DFT results

| Formula | Space group | Case | Method | Remark | Result | lab value |
|---|---|---|---|---|---|---|
| Sr₂Zn₃Ga₄Si | P-4m2 | - | WC | - | density of states within about 0.2 eV of the Fermi level 0.287 states/eV per atom | - |
| V₄ZnAlC₂ | P-6m2 | uniaxial [1-100] strain of +3%, laterally clamped | r²SCAN+D3(BJ) | - | density of states within about 0.2 eV of the Fermi level 0.590 states/eV per atom; energy relative to the unstrained cell 11.09 meV/atom; uniaxial stress, positive in tension 10.01 GPa | - |
| Co4Ga | I4/m | -1.2% biaxial strain in the (001) plane | r2SCAN | - | net magnetic moment 1.3 μB/atom | - |
| La₃FeAl₂O₉ | Cmmm | - | AM05+U | - | largest spin moment on one atom 4.312 μB | - |
| Ti₃Te₄ | R-3 | +1% isotropic strain within the (0001) plane | PET-OMat-S (machine-learned potential) | - | volume 29 Å³/atom | - |
| W₃Cr₃C₂N₄ | P3m1 | - | HSE12s | - | net magnetic moment 0.7 μB/atom | - |
| HfMnRhFe | P-42m | - | PBEsol | - | volume 14 Å³/atom | - |
| Hf₃AgCu₂Zn₃ | P-62m | - | r2SCAN | - | volume 16 Å³/atom | - |
| PbCrF₆ | R-3m | - | mBEEF | - | density of states within about 0.2 eV of the Fermi level 0.705 states/eV per atom; spin polarisation near the Fermi level 100 %; largest spin moment on one atom 2.082 μB | - |
| AgCu2SbTe4 | I-42m | - | r2SCAN | - | lattice constant a 6.220 Å; lattice constant c 12.22 Å; density 6.091 g/cm³; mean distance to the nearest neighbour 2.625 Å | - |
| Zr₂IrNi₃Si₄ | P-4m2 | +1% isotropic strain within the (001) plane | rVV10 | - | calculated band gap 0.0 eV | - |
| ZrSiS₄ | I4₁/amd | at 1 gigapascals | MS-B86bl | - | volume 21 Å³/atom | - |
| Nb4ZnAlC2 | P-6m2 | - | r2SCAN | - | volume 15 Å³/atom | - |
| Rb₃N | Pm-3m | - | WC | - | volume 49 Å³/atom | - |
| LaSH | P-6m2 | - | HSEsol | - | mean electron effective mass 0.33 m_e | - |
| SiF₄ (silicon(IV) fluoride) | C2/c | -1% isotropic strain within the (001) plane | r²SCAN+D3(BJ) | doubtful | hole mass (harmonic mean over directions) 6.708 m_e | - |
| Sc₃Ga₂Al₃P₈ | Cmm2 | -1.6% isotropic strain within the (001) plane | r2SCAN | - | longest distance from Al to its first shell of neighbours 2.373 Å; strain normal to the (001) plane 1.775 % | - |
| Ca₃IrO₆ | Fm-3m | - | AM05 | doubtful | volume 13 Å³/atom | - |
| Ca2V2Ni11Pd | I4/mmm | - | SevenNet-0 (machine-learned potential) | - | shear modulus (Hill average) 36.06 GPa; Young's modulus (Hill average) 99.15 GPa; elastic constant C11 181.0 GPa; elastic constant C12 76.84 GPa; elastic constant C13 126.3 GPa; elastic constant C33 192.4 GPa | - |
| CaMn₂Bi₂ | P-3m1 | - | r2SCAN | not the ground state | density of states within about 0.2 eV of the Fermi level 0.349 states/eV per atom; spin polarisation near the Fermi level -68.07 %; largest spin moment on one atom 4.415 μB | ordered moment 3.85 μB (trigonal CaAl2Si2-type, for Mn, neutron diffraction) |
| LaMnGe | Pmmn | spins up-up-down-down | r²SCAN+SOC | - | density of states within about 0.4 eV of the Fermi level 0.769 states/eV per atom; largest spin moment on one atom 3.336 μB; largest orbital moment on one atom, in size 0.002 μB | LaMnGe (P4/nmm): ordered moment 3.58 μB (for Mn, 2 K, neutron powder diffraction) |
| TaNi6Cd | P4/mmm | -1% biaxial strain in the (001) plane | LAK | - | density of states within about 0.2 eV of the Fermi level 0.885 states/eV per atom; energy relative to the unstrained cell 2.070 meV/atom; mean in-plane stress, positive in tension -1.875 GPa | - |
| TlNbOBr₄ | C2 | +0.8% isotropic strain within the (010) plane | rev-vdW-DF2 | - | calculated smallest direct gap 1.349 eV | - |
| Rh | Fm-3m | +1% biaxial strain in the (110) plane | HISS | - | volume 14 Å³/atom | unstrained Rh (Fm-3m): volume 13.75 Å³/atom (diffraction) |